| Crystal | Space group | Case | Theory | Remark | Result | lab value |
|---|---|---|---|---|---|---|
| Cd2HgSe4Zn | P-42m | temperature: 300 | Boltzmann equation in r²SCAN+rVV10 | - | isotropic average of the lattice thermal conductivity tensor at 300 K (Boltzmann transport, r2SCAN meta-GGA) 1.30 W/m·K; lowest directional κL at 300 K (r2SCAN, phonon BTE) 1.25 W/m·K; κL,max/κL,min at 300 K (r2SCAN, BTE) 1.11; average frequency-normalised phonon broadening at 300 K from r2SCAN including dispersion interactions 3.9 %; wave-like tunneling fraction of the lattice thermal conductivity at 300 K from the Boltzmann transport equation with r2SCAN 8.97 % | - |
| AsBiSSn | R3m | - | rev-vdW-DF2 | - | mass density 6.82 g/cc; ΔE vs. competing phases 22 meV per atom | - |
| In3AlTi2Se10 | Cm | - | r²SCAN+rVV10 | - | mass density 5.29 g/cc; ΔE vs. competing phases 65 meV per atom; cohesive energy of the solid 3.93 eV atom⁻¹ | - |
| Ni2O8Te3 | C2/c | - | DFT-HSE06 | - | calculated direct band gap 4.40 eV | - |
| Au2InSb | Pm | - | DFT-r2SCAN | - | magnetic moment 0.00 Bohr magnetons per atom | - |
| Ge2Rh3 | Pnma | - | DFT-r2SCAN | - | formation energy per atom -0.41 eV atom⁻¹ | - |
| Hg3O7S2 | C2/c | - | rev-vdW-DF2 | - | mass density 6.20 g/cc; ΔE vs. competing phases 42 meV per atom | - |
| Rb3Sc(PO4)2 | P-3m1 | - | DFT-r2SCAN | - | cell volume per atom 15.2 A^3/atom | - |
| K3Si2Te8TlZn2 | P222 | - | DFT-HSE06 | - | calculated Eg (with SOC) 1.77 eV; mass density 4.93 g/cc; ΔE vs. competing phases 10 meV per atom | - |
| alpha-magnesium silver antimonide | - | - | DFT-HSE06 | - | calculated direct band gap 0.78 eV | - |
| cubic pyrochlore cadmium pyroniobate | - | - | r²SCANh | - | cell volume per atom 12.6 A^3/atom | volume 12.67 Å³/atom (diffraction) |
| Li2MgO4Ti | Pmn21 | - | DFT-r2SCAN | without LO-TO splitting | ω_max(Γ) 773 cm-1 | - |
| AsGeLiMgMn2 | P4/nmm | - | DFT-r2SCAN | - | maximum local magnetic moment 3.80 μ_B; μ0M 0.00 T; unsigned degree of spin polarisation at EF 0.00 %; energy of the lowest non-ferromagnetic order relative to the ferromagnetic state -294 meV per magnetic atom | - |
| SnGeTe2 | Cm | - | r²SCAN+rVV10 | - | bulk modulus K 35 GPa | - |
| ReS4V | Pmma | - | r²SCAN+rVV10 | - | formation energy per atom -0.86 eV atom⁻¹ | - |
| rutile-type zirconium dioxide | - | - | DD-r²SCANH with spin-orbit coupling | - | calculated bandgap 6.03 eV | ZrO2 (phase not stated): band gap 5.8 eV (gate oxide) |
| BaYMnH6 | F-43m | - | HSEsol | - | calculated direct band gap 2.21 eV; calculated Eg (with SOC) 1.94 eV; mass density 4.95 g/cc; ΔE vs. competing phases 154 meV per atom | - |
| Cs6Ba2Pd | P-3m1 | - | r²SCAN+rVV10 | - | transport spin polarization (negative if minority spins dominate) 0.00 %; root-mean-square band velocity at EF 4.27 10⁵ m/s; lowest Drude plasma frequency in any crystal direction 0.79 eV; ρλ 40.0 10⁻¹⁶ Ω m²; (ρλ)_min (best transport axis) 27.8 10⁻¹⁶ Ω m²; worst-axis ρλ product 311.9 10⁻¹⁶ Ω m² | - |
| O14SeSi4Sm8Te5 | I41/amd | - | r²SCANh, of the electrons alone, at long wavelengths | - | index of refraction 2.401; double refraction 0.031 | - |
| As2Li3Y (0001) surface | P-3m1 | - | DFT-r2SCAN | - | γ_surf 0.59 J/m² | - |
| Cl6ErHgRb | P312 | - | HSE06, on the structure from r²SCAN+rVV10 | - | ε∞ (HSE06) 2.74 | - |
| Co4LuY (011) surface | Immm | - | DFT-r2SCAN | - | γ_surf 1.60 J/m² | - |
| RbBaInMoO6 | F-43m | gap: HSE06, wavelength: 248, period: 100, width: 30, height: 150 | r²SCAN with the gap of HSE06, with independent particles | - | optical constant n of the film at a wavelength of 248 nm 2.83; 248 nm k value of the film 1.28 | - |
| Ca2Ti3O8 | R-3m | gap: G0W0 | the Bethe-Salpeter equation (on r²SCAN's bands) | - | Eb^BSE (lowest singlet exciton) 0.914 eV; energy separation from S1 to the first bright excitonic state 1 meV; energy of the first non-dark singlet exciton relative to the lowest singlet 1 meV; total oscillator strength of the lowest bright exciton 0.25 per nm³; lowest bright exciton oscillator strength for optimally polarised light 0.4 per nm³; E(S1) − E(T1) 38.4 meV | - |
| AlF6Tl | Fm-3m | - | DFT-HSE06 | - | electron Fermi-surface complexity factor calculated with the HSE06 hybrid functional 1; HSE06 electron effective mass along the lightest direction 0.57 mₑ; HSE06 conduction-band effective mass in the heavy-mass direction 0.57 mₑ; assured Fermi surface complexity factor for electrons from HSE06 1; assured DOS mass md* for electrons from HSE06 0.55 mₑ | - |
| BaK3NaO12W3 | Ia-3 | - | DFT-r2SCAN | - | bulk modulus K 34 GPa | - |
| BeS4Zn3 | R3m | - | DFT-r2SCAN | - | magnetic moment 0.00 Bohr magnetons per atom | - |
| VSiO3 | R-3 | temperature: 600 | DFT-HSE06 | - | 4-phonon scattering normalised by total scattering for heat-transporting modes at 600 K (phonon Boltzmann equation, HSE06 hybrid DFT) 3.6 %; phonon mean free path at which the normalized cumulative κL reaches 0.5 (BTE with HSE06, T = 600 K) 26.8 nm | - |
| NbS2 (niobium disulfide) | R-3m | - | rev-vdW-DF2 | - | calculated bandgap 0.00 eV | NbS2 (2H, P63/mmc): band gap 0 eV (a metal, no gap) |
| BeLu2O4 | Pnma | - | DFT-r2SCAN | - | r2SCAN high-frequency relative permittivity 3.60 | - |
| Tl2HgSnTe4 | I-42m | temperature: 300 | r²SCAN+rVV10 | - | maximum directional lattice thermal conductivity at 300 K from the Boltzmann transport equation with r2SCAN 0.43 W/m·K; isotopically pure average lattice thermal conductivity at 300 K (r2SCAN, BTE) 0.30 W/m·K; proportion of heat-carrying phonon scattering due to four-phonon interactions in an r2SCAN BTE calculation at 300 K 29.1 %; κ-weighted median phonon MFP (r2SCAN, BTE, 300 K) 7.3 nm; lattice thermal conductivity along the a axis at 300 K from the Boltzmann transport equation with r2SCAN 0.24 W/m·K; lattice contribution to the thermal conductivity along b at 300 K (Boltzmann transport, r2SCAN meta-GGA) 0.24 W/m·K | - |
| Al2CuNi | Fm-3m | - | DFT-r2SCAN | - | ρ(300 K) for 8 nm × 8 nm wire from r2SCAN 15.7 μΩ cm | - |